[r²SCAN+rVV10] In4N2PAs (I-4), under biaxial strain of -1.5% in the (001) plane: volume = 20.2 Å³ per atom
[r2SCAN meta-GGA] Zn3CdTe4 (P3m1): volume = 30.2 Å³ per atom
[DFT (PBEsol)] Zr2S (Cmcm): volume = 19.7 Å³ per atom
[HISS+SOC] La2SrS2F4 (I4/mmm), under biaxial strain of -1% in the (001) plane: volume = 17.8 Å³ per atom
[MACE-MPA-0+D3(BJ) (machine-learned potential)] PtNaRbH2 (R3m): volume = 23.3 Å³ per atom
[HSE06 hybrid DFT] antifluorite potassium telluride: volume = 45.9 Å³ per atom; vs measured: volume = 46.50 Å³/atom (diffraction)
[HSE06 hybrid DFT] B4P2AsSb (P3m1): volume = 13.6 Å³ per atom
[DFT-LDA] AlGa2ZnBa (I-4m2), uniaxially strained by -1% along [001]: volume = 20.8 Å³ per atom
[r2SCAN meta-GGA] Rb4ClBr3 (Pm-3m), uniaxially strained by -1.2% along [110]: volume = 40.1 Å³ per atom
[HSE06 hybrid DFT] Al2In2PAs3 (P3m1), under biaxial strain of -2.4% in the (10-10) plane: volume = 24.1 Å³ per atom
[DFT (PBEsol)] SrBaSe2O8 (P-3m1): volume = 18.4 Å³ per atom
[rev-vdW-DF2] Nb2CuSb3 (P-4m2): volume = 19.9 Å³ per atom
[DFT (PBEsol)] TiRuCoGa (F-43m), at 2 GPa: volume = 12.7 Å³ per atom
[LAK] AlTa2HfC4 (Pmmm): volume = 11.2 Å³ per atom
[MS1] Ca2Au2PBi (P3m1), at p = 4 GPa: volume = 22.5 Å³ per atom
[EAM (force field)] TiAu4Al (Cmmm): volume = 17.7 Å³ per atom
[r2SCAN meta-GGA] Ga3InP2As2 (Pm): volume = 22.8 Å³ per atom
[r2SCAN meta-GGA] wurtzite cadmium selenide, at p = 2 GPa: volume = 27.9 Å³ per atom; vs measured: CdSe (P63mc) at ambient pressure: volume = 28.05 Å³/atom (diffraction)
[PET-OMat-S (machine-learned potential)] InNi2Au3 (P-6m2): volume = 16.3 Å³ per atom
[HSE06 hybrid DFT] Pd3Ti2Mg (P4/mmm): volume = 15.5 Å³ per atom
[r²SCAN+D3(BJ)-ATM] Mo3NbTa2C3 (P3m1): volume = 13.1 Å³ per atom
[HSE06 hybrid DFT] TiTaCu (P4/nmm), at 6 GPa: volume = 15.1 Å³ per atom
[DFT (PBEsol)] Ag2CaSiS4 (I222): volume = 20.4 Å³ per atom
[SevenNet-0 (machine-learned potential)] CuYP (P-6m2): volume = 17.8 Å³ per atom
[HSE12] AlInHf4 (P-6m2): volume = 20.9 Å³ per atom
[r²SCAN+rVV10] Ta2SrBaN2S4 (I4mm): volume = 20.0 Å³ per atom
[r²SCAN+rVV10] Sr2CuO2Se (P4/mmm): volume = 17.5 Å³ per atom
[MACE-MPA-0 (machine-learned potential)] Al2In3As3Sb2 (R3m), under biaxial strain of -1.5% in the (10-10) plane: volume = 29.1 Å³ per atom
[r2SCAN meta-GGA] TaCs3O2S2 (Imm2): volume = 35.4 Å³ per atom
[HSE06 hybrid DFT] MgNaAsO4 (I-4): volume = 15.4 Å³ per atom
[DFT-LDA] BiAsSe (C2/m), at p = 1 GPa: volume = 26.0 Å³ per atom
[DFT-LDA] ZnHgS2 (P3m1): volume = 21.4 Å³ per atom